formula, space group, system, method, remark, result, experimental value
W2Al, I4/mmm, same cell size and shape as V2Al, r²SCAN+SOC, -, DOS within ~0.2 eV of EF 0.755 states/eV per atom; ⟨vF⟩ 3.509 10⁵ m/s, -
Ba6Se3Te2S, C2/m, -, MS2, doubtful: it includes the strain energy of another functional's geometry, formation enthalpy -2.10 eV atom⁻¹, -
Ni5Tl, Cmmm, -, PBEsol, -, lowest Γ-point phonon frequency excluding acoustic modes (imaginary reported as negative) 107.7 cm-1, -
Ta2WTiC2, Pm, -, r2SCAN, -, crystal density 12.98 g/cm³; average nearest-neighbor distance ⟨dNN⟩ 2.144 angstrom; lattice parameter a 4.872 angstrom; b lattice parameter 3.062 angstrom; lattice parameter c 5.296 angstrom; lattice parameter β (conventional cell) 90.53 degrees, -
Ti2Co, I4/mmm, -, PET-OMat-S (machine-learned potential), -, V/N 14.3 Å³/atom, Ti2Co (Fd-3m): volume = 12.70 Å³/atom (diffraction)
ordered Hf0.5Zr0.5Si2C3, Cm, -, HISS, -, calculated band gap Eg 1.54 eV, -
YNb2Ru3, P4/mmm, -, LDA, doubtful: it includes the strain energy of another functional's geometry, formation enthalpy -0.27 eV atom⁻¹, -
BaSr2WO6, C2/m, -, r2SCAN, -, directionally averaged hole effective mass (harmonic mean) 3.195 m0; highest zone-center phonon frequency of the computed cell 792.6 cm-1, -
ordered Cs0.5K0.5LiTe, P4mm, -, PET-OMAD-S+D3(BJ) (machine-learned potential), -, V/N 29.5 Å³/atom, -
MgBe2P2, P-3m1, -, r²SCANh, -, calculated direct band gap 3.674 eV, -
Mo2RhCu, P4/mmm, -, SCAN, -, DOS within ~0.2 eV of EF 0.948 states/eV per atom; ⟨vF⟩ 3.753 10⁵ m/s, -
TaFeCoSi, F-43m, -, r2SCAN, -, V/N 12.4 Å³/atom, -
ScVO4, P2/c, -, LDA, -, V/N 9.7 Å³/atom, ScVO4 (I41/amd): volume = 11.72 Å³/atom (diffraction)
Sc2ZrPt3, Immm, -, HSE06, -, lowest Γ-point phonon frequency excluding acoustic modes (imaginary reported as negative) 67.18 cm-1, -
CdSiP2, I-42d, under biaxial strain of -0.5% in the (001) plane, r2SCAN, -, strain energy per atom 0.389 meV atom⁻¹; mean in-plane stress σ∥ (positive = tensile) -0.535 GPa, -
Nb2CrMo3, R-3m, -, LDA, -, formation enthalpy 0.10 eV atom⁻¹, -
YRh3Al2, P6/mmm, -, PBEsol, -, formation enthalpy -0.86 eV atom⁻¹, -
Na2YAgBr6, R3, -, r2SCAN, -, VRH shear modulus G 6.23 GPa; VRH-averaged elastic modulus E 16.14 GPa; second-order elastic constant C11 27.19 GPa; second-order elastic constant C12 11.69 GPa; second-order elastic constant C13 6.79 GPa; second-order elastic constant C33 17.42 GPa, -
ordered AlP0.5Sb0.5, Cm, -, BLYP, doubtful: it includes the strain energy of another functional's geometry, formation enthalpy -0.58 eV atom⁻¹, -
SnGe3O8, Immm, -, optB88-vdW, -, V/N 10.5 Å³/atom, -
ScPdP, F-43m, -, r2SCAN, -, V/N 17.7 Å³/atom, -
K2RbNbO4, I-4, -, LDA, -, calculated direct band gap 3.379 eV, -
Cu3Al2GaS6, C2/m, -, PBEsol, doubtful, me* 0.35 m0, -
ordered Mg0.5Cd0.5S, R3m, -, HSE06, -, calculated band gap Eg 2.80 eV, -